First-principles data

r2SCAN, from the Fermi surface predicts that Nb3Zn3N (Fd-3m) has a direction-averaged plasma frequency of 2.16 eV.
r²SCAN gives orthorhombic Pu4C2Cl5 (Immm, #71) a TDDFT absorption depth at 30.4 nm of 24.4 nm, a TDDFT absorption depth at 58.4 nm of 9.4 nm, a R(30.4 nm) from TDDFT of 0.92 % and a R(58.4 nm) from TDDFT of 6.9 %.
r²SCAN predicts that the (121) surface of orthorhombic LaYO3 (Pnma) has a surface formation energy of 1.13 J/m².
HSE gives monoclinic TeSe5 (C2, #5) a calculated bandgap of 1.67 eV.
phonons alone in PBEsol, at 300 K gives rock salt ScSe (Fm-3m, #225) an electron MFP at 300 K of 2.4 nm.
isotropic Eliashberg theory in r2SCAN gives trigonal Ti3MoAl2 (P-3m1, #164) a Tc (isotropic Migdal–Eliashberg) of 0.0 K.
r2SCAN+U gives monoclinic Tm2CuO4 (P2_1/c, #14) a mean sound velocity (Debye average) of 2.89 km s⁻¹, a highest acoustic velocity v_max over all propagation directions of 6.56 km s⁻¹, a slowest speed of sound in any crystal direction of 1.83 km s⁻¹, a polycrystalline specific acoustic impedance ρv_L of 49.0 MRayl and a Cahill minimum thermal conductivity κ_min at 300 K of 1.00 W m-1 K-1.
r²SCAN predicts that tetragonal Fe3Co4Al (P4/mmm, #123) has a maximum local magnetic moment of 3.07 Bohr magnetons, a magnetic polarization J of 1.91 T, an absolute value of the spin polarization at EF of 75 % and an energy gain of the FM state over the most stable alternative spin configuration of 250 meV per magnetic atom.
r²SCAN gives palmierite-type Ba3Nb2O8 (R-3m, #166) a V/N of 17.4 A^3/atom. As measured, it has a volume of 17.29 Å³/atom (diffraction).
r²SCAN predicts that hexagonal Nb2Mn3Ir (P6_3/mmc, #194) has a ⟨σ_abs⟩/V over the 400–700 nm band for a small sphere in H₂O of 10.3 μm² per μm³.
r2SCAN+rVV10 gives the (20-1) surface plane of monoclinic Y6CN2 (C2/m, #12) a surface formation energy of 1.08 J/m².
HSE predicts that hexagonal K2MnF6 (P6_3mc, #186) (remark: the magnetic order is undecided) has a maximum local magnetic moment of 2.52 Bohr magnetons, a magnetic polarization J of 0.26 T and an energy gain of the FM state over the most stable alternative spin configuration of 0.0 meV per magnetic atom.
r2SCAN with independent particles and HSE06's gap, at 405 nm predicts that trigonal CaMg2N2 (P-3m1, #164) (gap: HSE06, wavelength: 405, thickness: 500) has a real part of the refractive index at 405 nm (provided the direct gap exceeds the photon energy) of 2.49 and a refractive-index anisotropy Δn at 405 nm (when below the direct energy gap) of 0.133.
r²SCAN predicts that D022 TaNi3 (I4/mmm) has a G of 105 GPa and an E of 274 GPa.
r²SCAN gives the (100) surface plane of orthorhombic Ba2Si (Pnma, #62) a surface formation energy of 0.52 J/m².
vdW-DF-cx predicts that trigonal Pt2In3 (P-3m1, #164) has a net magnetic moment μ of 0.00 μB per atom.
HSE gives Fe2SiS4 (Pnma) a calculated lowest direct bandgap of 2.26 eV. In the lab, it shows a band gap of 1.54 eV (direct).
r²SCAN predicts that orthorhombic SrCaSn (Pnma, #62) has a volumetric mass density of 3.90 g/cc, a decomposition energy ΔEd (compound minus competing phases) of -36 meV atom⁻¹ and a cohesive energy Ec of 3.19 eV atom⁻¹.
GGA-PBEsol gives the (113) surface plane of tetragonal ScTi2Al5 (P4/mmm, #123) a vacuum work function of 4.09 eV.
r²SCAN gives cubic NaO (Pm-3m, #221) a G of 22 GPa and an E of 58 GPa.
r2SCAN+U gives monoclinic CuAsO4 (C2/c, #15) a BTE-calculated LTC along the a axis at 300 K using r2SCAN+U of 17.90 W m-1 K-1, a lattice thermal conductivity along the b axis at 300 K (BTE, r2SCAN+U) of 6.90 W m-1 K-1, a lattice thermal conductivity along the c axis at 300 K (BTE, r2SCAN+U) of 11.78 W m-1 K-1, a phonon thermal conductivity κph in the direction where it is highest, from the Boltzmann equation with r2SCAN+U at 300 K of 18.09 W m-1 K-1, a phonon mean free path at 50% cumulative lattice thermal conductivity at 300 K (BTE, r2SCAN+U) of 50.3 nm and an orientation-averaged κph at 300 K with all elements monoisotopic (Boltzmann transport, r2SCAN with a Hubbard U correction) of 12.12 W m-1 K-1.
r²SCAN predicts that orthorhombic Nd3GaO6 (Cmc2_1, #36) has a G of 56 GPa and an E of 148 GPa.
r2SCAN+rVV10 predicts that orthorhombic SrLa3Te4 (Cmmm, #65) has a V/N of 34.3 A^3/atom.
HSE predicts that monoclinic Ba5Nb2O9(O2) (C2/c, #15) has a calculated lowest direct bandgap of 4.23 eV and a calculated fundamental gap including spin–orbit effects of 4.23 eV.
HSE06, on the structure from r2SCAN, of the electrons alone, at long wavelengths gives orthorhombic Y2BeO4 (Pnma, #62) a HSE06 refractive index of 1.832 and a HSE06 birefringence of 0.027.
r²SCAN predicts that tetragonal BaLaO (P4/nmm, #129) (remark: the magnetic order is undecided) has a maximum local magnetic moment of 0.15 Bohr magnetons, a magnetic polarization J of 0.00 T, an absolute value of the spin polarization at EF of 0.00 % and an energy gain of the FM state over the most stable alternative spin configuration of -3 meV per magnetic atom.
r²SCAN gives hexagonal KSi2O3N (P6_322, #182) a bulk modulus B of 80 GPa.
DD-r2SCANH with spin-orbit coupling gives MgBeSn2P4 (I-4) a calculated bandgap of 1.95 eV.
r2SCAN+rVV10, Reuss's bound at 300 K gives cubic LiSn4Se8 (F-43m, #216) a bulk modulus (Reuss bound) at 300 K calculated with r²SCAN of 41.0 GPa.
HSE gives trigonal SrMg2Sb2 (P-3m1, #164) a κL along the highest-κL direction (BTE, HSE06, 300 K) of 7.08 W m-1 K-1.
r2SCAN+U gives triclinic MgMn2(PO4)2F2 (P-1, #2) a V/N of 11.7 A^3/atom.
HSE gives 2H-SiC (P63mc) a calculated lowest direct bandgap of 5.05 eV. In the lab, SiC (3C, F-43m) shows a smallest direct gap of 5.8 eV (X5v-X1c critical point transition, assigned with band calculation, reflectivity).